1. Ti₃MoAl₈ [Imm2]: PET-OMat-S (machine-learned potential) K_0 112 GPa
2. MgFeAu [Amm2], at 5 gigapascals: AM05 DOS at E_F 0.811 states/eV per atom, spin polarisation in the vicinity of the Fermi level -59.82 %, maximum atom-resolved spin moment 2.610 μB
3. cubic ZnS, biaxially strained by -3.6% in the (001) plane, cell otherwise fixed: DFT-LDA E_strain 31.15 meV per atom, average in-plane stress (tensile positive) -8.021 GPa
4. SnS [P4/nmm]: rev-vdW-DF2 theoretical smallest valence-to-conduction band gap at the same k-point 0.484 eV [measured: SnS (orthorhombic, Pnma): smallest direct gap = 1.3 eV (bulk)]
5. ordered Ga₀.₇₅Al₀.₂₅N [P3m1], biaxially strained by +3% in the (0001) plane, cell otherwise fixed: PET-MAD-S 1.6 (machine-learned potential) E_strain 28.51 meV per atom, average in-plane stress (tensile positive) 12.87 GPa
6. ordered Ta₀.₂₅Nb₀.₇₅ [Fm-3m]: r2SCAN meta-GGA electronic density of states near the Fermi level (within about 0.2 eV) 1.417 states/eV per atom, average Fermi velocity 5.457 10⁵ m/s
7. AgAl [P-6m2], +2.4% (0001) biaxial strain: r²SCAN+D3(BJ) electronic density of states near the Fermi level (within about 0.2 eV) 0.228 states/eV per atom, average Fermi velocity 10.15 10⁵ m/s, E_strain 10.67 meV per atom, average in-plane stress (tensile positive) 4.474 GPa
8. TaNbO₅ [C2/m], at 1.5 gigapascals: HSE06@PBE theoretical band gap E_g 3.7 eV
9. ScGa₂In₃N₆ [C2/m]: DFT (PBEsol) mean atomic volume 11 A^3/atom
10. RuCo₃Si₄ [R3], +2% (0001) biaxial strain: DFT (PBE) (remark: doubtful) E_strain 10.22 meV per atom
11. Ta₂O₅ [Cmmm], +1.5% (001) biaxial strain: revPBE E_strain 10.19 meV per atom, average in-plane stress (tensile positive) 7.335 GPa
12. ordered SnS₁.₅Se₀.₅, 2D slab: DFT (PBEsol) theoretical band gap E_g 1.0 eV
13. PtNi3Si4 [Pm]: r²SCAN+rVV10 mean atomic volume 13 A^3/atom
14. Ba₃Y₂S₆ [I4/mmm], sheared by +3.38% between the [100] and [001] axes: DFT (PBEsol) mean NN distance 2.708 Å, distance from sulfur to the closest atom in its first coordination shell 2.509 Å, longest S bond length in the first coordination shell 2.620 Å
15. Co₃Ni₃Sn₄S₄ [Cm]: PET-OMat-S (machine-learned potential) formation energy per atom -0.4 eV/atom
16. NaCl-type NaBr: PBE+D3(BJ) ε_s 6 [measured: static permittivity = 6.28 (tabulated)]
17. LiLaCdP2 [Pmmm]: PET-OMat-S (machine-learned potential) (remark: without LO-TO splitting) highest-frequency Γ mode without LO–TO splitting 327 cm^-1
18. Cs₂AgNiF₆ [R-3m]: PBE+U length of lattice vector a 6.313 Å, unit-cell parameter c 31.05 Å
19. K₂SbNbO₆ [Pmm2], -2% (100) biaxial strain: r2SCAN meta-GGA hole effective mass m_h* harmonically averaged over directions 1.241 m_e
20. Ga2Ir [P4/mmm]: SevenNet-l3i5 (machine-learned potential) wavenumber of the lowest-lying optical phonon at the Brillouin zone centre (negative if imaginary) 48.14 cm^-1
21. ordered PbS₀.₈Se₀.₂ [I4/mmm], at 4.5 gigapascals: DFT-LDA mean atomic volume 24 A^3/atom
22. MnZnSe₂ [P3m1], -0.8% (11-20) biaxial strain: AM05 magnetic moment per atom 1.2 μ_B/atom
23. MgZnHgTe₃ [Imm2]: PET-OMat-S (machine-learned potential) mean atomic volume 34 A^3/atom
24. Ta₂NbSi₆ [C222], -1% (001) biaxial strain: DFT (PBE) (remark: doubtful: the average over energy may be far from the value at the Fermi level itself, and can even change the other way) electronic density of states near the Fermi level (within about 0.2 eV) 0.386 states/eV per atom